In experiments on Ca3Ir4Ge4 (I-43m), a = 7.57 Å (293 K, powder X-ray diffraction). r2SCAN gives Ca₃Ir₄Ge₄ in I4̄3m, No. 217 a lattice constant a of 7.583 Å.
HSE06 + one-dimensional multiphonon theory predicts that an Os atom occupying a Si lattice site in beta-silicon nitride in P6₃/m, No. 176 (net spin 1 μB at charge -1 and 0 μB at charge -2, in a metastable form at charge -2) (remark: one charge is never the lowest (negative U); a lower electronic state was found; depends on where the coupling is taken; such values missed their lab check badly, and real capture can be far faster) has an electron-capture cross section of the -1 charge state at 300 K, direct multiphonon process of 3.1e-18 cm², an electron-capture cross section of the -1 charge state at 150 K, direct multiphonon process of 3.6e-19 cm², an electron-capture cross section of the -1 charge state at 450 K, direct multiphonon process of 9.3e-18 cm², an electron capture coefficient Cn at 300 K by direct multiphonon capture, initial charge state -1 of 4.3e-11 cm³/s and a local Arrhenius activation energy of the electron-capture cross-section σn at about 300 K, trap charge -1 before capture of 0.07 eV.
PBEsol on r2SCAN+rVV10 geometries predicts that rutile TiO2 with 1 La for Ti and 1 Sb for Ti in 8 formula units (lowest arrangement found, stress-free, space group C2, the ideal rutile cell's axes a ≤ b) (remark: not checked against measurements; the rutile cell is partly reconstructed; functionals give different forms of the rutile cell) has an avg. Ti Born effective charge (BEC, aa component) of 5.34 e, an average Born dynamical charge of Ti along b of 5.34 e, a mean Z*cc(Ti) of 5.87 e, an avg. Sb Born effective charge (BEC, aa component) of 5.35 e, an average Born dynamical charge of Sb along b of 5.35 e and a mean Z*cc(Sb) of 5.40 e.
HSE06 + one-dimensional multiphonon theory gives a Cu atom occupying a Hf lattice site in ordered Hf₀.₅Zr₀.₅O₂ in Pc, No. 7 (net spin 3 μB at charge 0 and 2 μB at charge -1) (remark: the same atoms are lower as another defect; the spin is unsure; the host also self-traps holes; near or past the s-wave limit, so it only shows fast capture; such values missed their lab check badly, and real capture can be far faster) a direct MPE hole capture cross section at 300 K (initial charge -1) of 1.4e-13 cm², a direct MPE hole capture cross section at 150 K (initial charge -1) of 3.1e-13 cm², a direct MPE hole capture cross section at 450 K (initial charge -1) of 8e-14 cm², a hole capture coefficient Cp at 300 K by direct multiphonon capture, initial charge state -1 of 1e-06 cm³/s and an apparent activation energy Eσ for hole capture at charge -1, from the cross-section near 300 K of -0.03 eV.
r2SCAN-D4//ωB97X-D3(BJ) predicts that e + RuCl₂(CO) → Cl + RuCl(CO)+ + 2e (dissociative ionization, gas phase) (remark: not checked against measurements) has a thermodynamic threshold (T = 0 K) of 12.16 eV.
HSE06 gives the H-Al pair (Hᵢ–Al_{Hf}) in baddeleyite-type hafnium oxide (net spin 1 μB at charge -1 and 0 μB at charge -2, in a metastable form at charge -1) (remark: one charge is never the lowest (negative U); it has rearranged away from the named sites; the host also self-traps holes; such energies were too low in their lab check) a vertical PL energy, valence band hole captured by the defect at q = -2 of 1.12 eV and a vertical absorption energy for exciting a valence band electron to the defect at charge -1 of 4.71 eV.
PBE0-D3(BJ) gives the gas-phase reaction AlMe2Cl(SMe2) → AlMe2Cl + Me2S (remark: this method missed its lab check) a reaction enthalpy for bond cleavage at 298 K of 93.9 kJ/mol and a ΔS_rxn at 298 K and 1 bar of 168 J/(mol K).
PW6B95-D3(BJ)//ωB97X-D3(BJ) predicts that gaseous Ir(CH3CH(CH3)O)F5 (remark: the doublet is spin-contaminated, so the true gap may be twice this; strong spin-orbit coupling is left out) has an energy of the doublet relative to the quartet of 32.4 kJ/mol.
B2GP-PLYP-D3(BJ)//ωB97X-D3(BJ) gives gaseous Co(EtCp) (name: (ethylcyclopentadienyl)cobalt) (remark: this method's mean absolute error is over its lab check's limit) an adiabatic ionization potential of 6.85 eV.
a mean-field microkinetic model on optB88-vdW//rev-vdW-DF2 (worse than guessing on published processes) gives thermally activated (plasma-free) ALD of TiN on TiN(100) exposing both N and Ti, exposures in the order TiBr₄, NH₃, H₂ (doses: 10 Pa for 2 s then 100 Pa for 10 s then 100 Pa for 10 s, with 5 s purges) (remark: this model missed its lab check; the model lacks some of a nitride's states, so a lack of growth may be false; no growth of TiN; that may be false, as this functional puts deposition too far uphill) a net growth per cycle of nitrogen at a deposition temperature of 400 °C of 0.0077 atoms/nm² and a net growth per cycle of titanium at a deposition temperature of 400 °C of 0.0077 atoms/nm².
rev-vdW-DF2//r2SCAN+rVV10 predicts that the etch step (*O)SiF3 + *Si-F → *O-*Si + SiF4(g) (SiF4 leaving, with a neighbour's F; once the site has reacted with 2 HF) on α-cristobalite SiO2(101) with 4.9 F per nm² (1.63 nm² cell) (remark: not checked against measurements) has a surface reaction energy before product desorption of 2.54 eV.
transition-state theory on rev-vdW-DF2//r2SCAN+rVV10 (no better than guessing on published processes) predicts that the initial uptake of (diisopropylamino)silane after the inhibitor (dimethylamino)trimethylsilane (100 Pa; a full layer wherever it stays) on uncovered Ru(0001) vs. NH₂/NH-terminated amorphous Si₃N₄ (4.3 and 4.3 per nm² respectively) (precursor at 10 Pa) (remark: this method missed its lab check on sticking probabilities; first steps on ideal surfaces, not a film's selectivity; one patch of a glass that a learned potential made; the slab has a lower form; this approach missed its lab check on selectivity; uptake on Ru(0001) may be too high; uptake on Si3N4 may be too low) has a log10 of the relative uptake rate on Ru(0001) versus Si₃N₄ at 150 °C of 13.3, a log10 of the relative uptake rate on Ru(0001) versus Si₃N₄ at 250 °C of 12.0 and a log10 of the relative uptake rate on Ru(0001) versus Si₃N₄ at 350 °C of 11.1.
r2SCAN+rVV10 predicts that wurtzite MgO with 4 Be for Mg in 16 formula units (lowest arrangement found, stress-free) (remark: not checked against measurements; the wurtzite cell's phonons weren't tested) has an energy relative to the rock-salt phase of -0.2 meV per formula unit.
optB88-vdW//rev-vdW-DF2 gives N₂H₄* dissociation to NH₂NH* + H* on Cl/Rh(111) with 6.0 Cl atoms/nm² (1.01 nm² cell) (remark: not checked against measurements) a reaction energy E_rxn, non-interacting separate adsorbates of 0.33 eV.
ωB97M(2)//PBE0-D3(BJ) gives the gas-phase reaction Cu(iPr-amd) → Cu + iPr-amd (iPr-amd: N,N'-diisopropylacetamidinato) (remark: not checked against measurements) a reaction enthalpy for bond cleavage at 298 K of 283.5 kJ/mol.
HSE06 predicts that a regular Si-Si bond with added H near the interface of Si4O5N2 on Si(001) (1.0 Å into the Si from interface 1) (remark: one site in one model; the defect moves or rebonds away from this site) has an integrated spin density in charge state 0 of 1 Bohr magnetons, a shortest bond length of the H atom, to Si, charge state 0 of 1.491 Å, an intrinsic atomic orbital (IAO) partial charge of H in charge state 0 of -0.14 e and a largest atomic Hirshfeld spin population, on Si, charge state 0 of 0.49 Bohr magnetons.